| compound | symmetry | case | measured | method | remark | result |
|---|---|---|---|---|---|---|
| YZn12 | C2/m | - | - | SOGGA | - | density of states within about 0.4 eV of the Fermi energy 0.219 states/eV per atom |
| intermetallic Y2Sc2CdIn11 | Cm | large pair separation | - | LDA | - | density of states within about 0.4 eV of the Fermi energy 0.444 states/eV per atom |
| FeSn2 | I4/mcm | - | ordered moment = 1.7 μB (for Fe, 5 K, magnetic structure in MAGNDATA) | HSE06 | not the ground state | density of states within about 0.4 eV of the Fermi energy 0.355 states/eV per atom; spin polarisation near the Fermi level -0.76 %; maximum spin magnetic moment on a single atom 2.953 μB |
| intermetallic La3Pd2Ni7 | C2/m | - | - | HSE12 | - | density of states within about 0.4 eV of the Fermi energy 0.324 states/eV per atom |
| intermetallic YPt2Pd | P4/mmm | neutral yttrium-site vacancy, periodic cell with 32 atoms | - | r2SCAN | - | density of states within about 0.4 eV of the Fermi energy 0.766 states/eV per atom |
| intermetallic La2Au3AgAl4 | C222 | lead substituting for aluminum (site 2 of 3), site fraction 1/12 | - | BLYP | - | density of states within about 0.4 eV of the Fermi energy 0.544 states/eV per atom |
| indium mercury telluride In4HgTe3 | P2/c | - | - | r2SCAN | - | density of states within about 0.4 eV of the Fermi energy 0.329 states/eV per atom |
| Pt4HfS4Se6 | C2/m | - | - | rVV10 | - | density of states within about 0.4 eV of the Fermi energy 0.164 states/eV per atom |
| titanium tin platinum selenide TiSnPt2Se8 | P3m1 | aluminum substituting for tin, site fraction 1/4 | - | r2SCAN+D3(BJ) | - | density of states within about 0.4 eV of the Fermi energy 0.252 states/eV per atom |
| intermetallic SrIrIn2 | Cmcm | barium substituting for strontium, site fraction 1/8 | - | PBEsol | - | density of states within about 0.4 eV of the Fermi energy 0.481 states/eV per atom |
| Al5In3N6P2 | P3m1 | neutral indium self-interstitial, periodic cell with 64 atoms | - | r2SCAN+D3(BJ) | - | density of states within about 0.4 eV of the Fermi energy 0.049 states/eV per atom |
| hafnium titanium vanadium silicide HfTi2VSi8 | P1 | neutral titanium-site vacancy (site 2 of 2), periodic cell with 36 atoms | - | HISS | - | density of states within about 0.4 eV of the Fermi energy 0.219 states/eV per atom |
| rock-salt NbC | - | - | - | HSE06 | - | density of states within about 0.4 eV of the Fermi energy 0.316 states/eV per atom |
| B2 RuV | - | lead substituting for ruthenium, site fraction 1/16 | - | r2SCAN | - | density of states within about 0.4 eV of the Fermi energy 1.491 states/eV per atom |
| MoRu3Si2 | P4/mmm | - | - | GAM | - | density of states within about 0.4 eV of the Fermi energy 0.475 states/eV per atom |
| barium tin bismuth oxide Ba3Sn2BiO9 | P-3m1 | neutral tin-site vacancy, periodic cell with 30 atoms | - | HSE06 | doubtful: a missing or small moment may come from starting with too little spin, or none | density of states within about 0.4 eV of the Fermi energy 0.323 states/eV per atom |
| W3TaS2Se6 | Pm | neutral selenium-site vacancy (site 3 of 6), periodic cell with 24 atoms | - | rev-vdW-DF2 | doubtful: the average over energy may be far from the value at the Fermi level itself, and can even change the other way | density of states within about 0.4 eV of the Fermi energy 0.182 states/eV per atom |
| 1T-WSe2 | P-3m1 | - | - | LDA+SOC | - | density of states within about 0.4 eV of the Fermi energy 0.458 states/eV per atom |
| intermetallic Mg3Pd12Al | P4/mmm | neutral palladium-site vacancy (site 2 of 5), periodic cell with 32 atoms | - | r2SCAN+SOC | - | density of states within about 0.4 eV of the Fermi energy 0.749 states/eV per atom |
| 1T-TiS2 | - | selenium substituting for sulfur, site fraction 1/18 | - | rVV10 | - | density of states within about 0.4 eV of the Fermi energy 0.257 states/eV per atom |
| B2 AlRh | Pm-3m | germanium substituting for rhodium, site fraction 1/32 | - | r2SCAN+rVV10+SOC | - | density of states within about 0.4 eV of the Fermi energy 0.305 states/eV per atom |
| 2H-NbS2 | - | bismuth substituting for sulfur, site fraction 1/16 | - | HSE12s | doubtful: the cells may differ in a second way, such as a distortion that only some of them made, so their differences needn't come from the stated change | density of states within about 0.4 eV of the Fermi energy 0.453 states/eV per atom |
| InGa3As3Sb | R3m | neutral In vacancy, 32-atom cell | - | r2SCAN | - | density of states within about 0.4 eV of the Fermi energy 0.194 states/eV per atom |
| Zr2Al2Si2C5 | R-3m | neutral Si-on-Zr antisite, 33-atom cell | - | LDA | - | density of states within about 0.4 eV of the Fermi energy 0.154 states/eV per atom |
| Ag2Cu2Al3 | R3m | Pd substituting for Cu (next to 6 Al and 6 Cu), 1 in 8 | - | r2SCAN+rVV10 | - | density of states within about 0.4 eV of the Fermi energy 0.270 states/eV per atom |
| zirconium tungsten oxide ZrWO4 | I4_1/amd | - | - | r2SCAN+rVV10 | - | density of states within about 0.4 eV of the Fermi energy 0.652 states/eV per atom |
| cobalt aluminum germanide Co2AlGe | P4/mmm | neutral aluminum on the cobalt site, periodic cell with 32 atoms | - | HSE06 | - | density of states within about 0.4 eV of the Fermi energy 0.274 states/eV per atom |
| RuIn2BiO8 | Cmmm | neutral In vacancy, 24-atom cell | - | r2SCAN+D3(BJ) | - | density of states within about 0.4 eV of the Fermi energy 0.222 states/eV per atom; spin polarisation near the Fermi level -7.42 %; total spin moment ms of the cell 0.962 μB; maximum spin magnetic moment on a single atom 0.353 μB |
| lanthanum aluminum silicide LaAl2Si2 | I4/mmm | neutral aluminum-site vacancy, periodic cell with 45 atoms | - | HSE06 | - | density of states within about 0.4 eV of the Fermi energy 0.363 states/eV per atom |
| Al5S8 | F-43m | P substituting for S (3-fold site), 1 in 32 | - | HISS | - | density of states within about 0.4 eV of the Fermi energy 0.168 states/eV per atom |
| scandium zirconium phosphide Sc5ZrP6 | C2/m | - | - | MN12-L | doubtful | density of states within about 0.4 eV of the Fermi energy 0.186 states/eV per atom |
| lanthanum copper silicide La2Cu3Si | P6_3/mmc | - | - | r2SCAN | - | density of states within about 0.4 eV of the Fermi energy 0.400 states/eV per atom |